Calculated properties

4H-ZnS, -0.5% biaxial strain in the (11-20) plane; Stillinger-Weber (force field); atomic volume: 19.7 Å3/atom [expt.: unstrained ZnS (4-layer polytype, P63mc): volume 19.81 Å³/atom (diffraction)]
ZrV2C2 (Immm); r2SCAN; atomic volume: 12.3 Å3/atom
Cu2Co3In3 (P-62m); optPBE-vdW; density of states N(E) averaged over approximately E_F ± 0.2 eV: 1.166 states/eV per atom; spin polarisation in the vicinity of the Fermi level: -60.85 %; highest spin moment of any atom: 1.192 Bohr magnetons
MoSe2 (#12); SCAN (remark: doubtful: it includes the strain energy of another functional's geometry); formation energy: -0.58 eV per atom [expt.: MoSe2 (P63/mmc): formation enthalpy -234.4 kJ/mol (298 K, fluorine combustion calorimetry)]
CoRu4Hf5 (#123); r2SCAN; atomic volume: 16.5 Å3/atom
Ge4SeTe3 (Pm), +0.8% uniaxial strain along [100]; evGW0@r2SCAN; calculated minimum direct energy gap: 0.421 eV
LiNbO3-type TiMgO3 (#161), +2.25% uniaxial strain along [1-100]; PBEsol (remark: doubtful); electron effective mass: 1.83 m₀
BiAlS (#62); mBEEF; optical constant n at 589 nm: 2.783; extinction coefficient at 589 nm: 0.949; optical constant n at 193 nm: 1.619; extinction coefficient at 193 nm: 1.708
AlScAgLiSe4 (#39); r2SCAN; formation energy: -1.15 eV per atom
AlIn3ScN5 (#160); r2SCAN; lattice constant a: 3.427 Å; unit-cell parameter c: 42.25 Å; mass density: 5.638 g/cm³; mean NN distance: 2.064 Å
Ga3AlGe4O14 (#1); PBEsol; calculated minimum direct energy gap: 2.921 eV
NbTaSrBa3O9 (#156); HSE06; calculated minimum direct energy gap: 4.798 eV
Cu2Co3Ti2 (#160); SevenNet-l3i5 (machine-learned potential); elastic constant C44: 31.97 GPa; Poisson's ratio ν_H in the Hill approximation: 0.425; polycrystalline longitudinal elastic wave velocity v_l: 5.253 km s⁻¹; shear sound speed (polycrystalline): 1.900 km s⁻¹; Debye temperature Θ_D from the average sound velocity: 276.1 K
Al4NiPt2Co (#65); PBEsol; formation energy: -0.77 eV per atom
Al2Sc2YN5 (#160); LAK; electron effective mass: 0.38 m₀
Ca3WO6 (P21/c); HSE06; strong-absorption onset (α = 10 μm⁻¹): 5.046 eV; R at 589 nm: 11.98 %; optical constant n at 589 nm: 2.059; extinction coefficient at 589 nm: 0.000; optical constant n at 193 nm: 1.828; extinction coefficient at 193 nm: 1.575
Bi5Ta3In (#191), -2% biaxial strain in the (10-10) plane; r2SCAN; unit-cell parameter c: 8.815 Å; mass density: 11.03 g/cm³; mean NN distance: 3.027 Å; minimum distance from Bi to its nearest neighbors: 2.852 Å; first-shell Bi bond distance (max.): 3.360 Å; strain along the (10-10) plane normal: 1.169 %
Bi2FeF8 (#12), +0.5% biaxial strain in the (001) plane; PBEsol (remark: doubtful: the gap is so narrow that the bands may be crossed or inverted); calculated band gap: 0.07 eV
Al2WTi2 (#12), -2.4% biaxial strain in the (001) plane; optB88-vdW; calculated band gap: 0.00 eV
CoCdF5 (#71), no spin; r2SCAN; atomic volume: 13.3 Å3/atom
HfGeO4 (#65); LAK; formation energy: -2.84 eV per atom
Nb2Zr3Se10 (#12); PBEsol+DMFT; max. long-lived d moment (PM state): 0.228 Bohr magnetons; largest instantaneous d-shell moment m_inst: 1.713 Bohr magnetons; quasiparticle mass enhancement factor m*/m_b: 1.129
LaAuO3 (Ama2); optB88-vdW; formation energy: -2.11 eV per atom
Cr5Se4 (#87); PBEsol; atomic volume: 15.0 Å3/atom
WCuPb2O6 (#12); r2SCAN; average of the 7 shortest interatomic distances from the Pb site: 2.662 Å
Ru3Zn (Imm2); rMS-RPBEl (remark: doubtful: it includes the strain energy of another functional's geometry); formation energy: 0.15 eV per atom
MnScCsI6 (#149); PBEsol (remark: doubtful); electron effective mass: 3.07 m₀
Bi2PrZn3 (#164); PBEsol+SOC; total magnetic moment per atom: 0.40 μB/atom
C8H6BrN3O2 (#2), -2.4% biaxial strain in the (001) plane; DD-r2SCANH; calculated minimum direct energy gap: 5.519 eV
Pt5TiP (#123), +2% biaxial strain in the (001) plane; LDA; density of states N(E) averaged over approximately E_F ± 0.2 eV: 0.667 states/eV per atom
B2 HfNi (#221); r2SCAN; mass density: 12.55 g/cm³; mean NN distance: 2.731 Å; lattice constant a: 3.154 Å; shortest Ni nearest-neighbor distance: 2.731 Å
Sr4Cd3Ga (Pmm2); PET-MAD-S 1.6 (machine-learned potential); atomic volume: 34.5 Å3/atom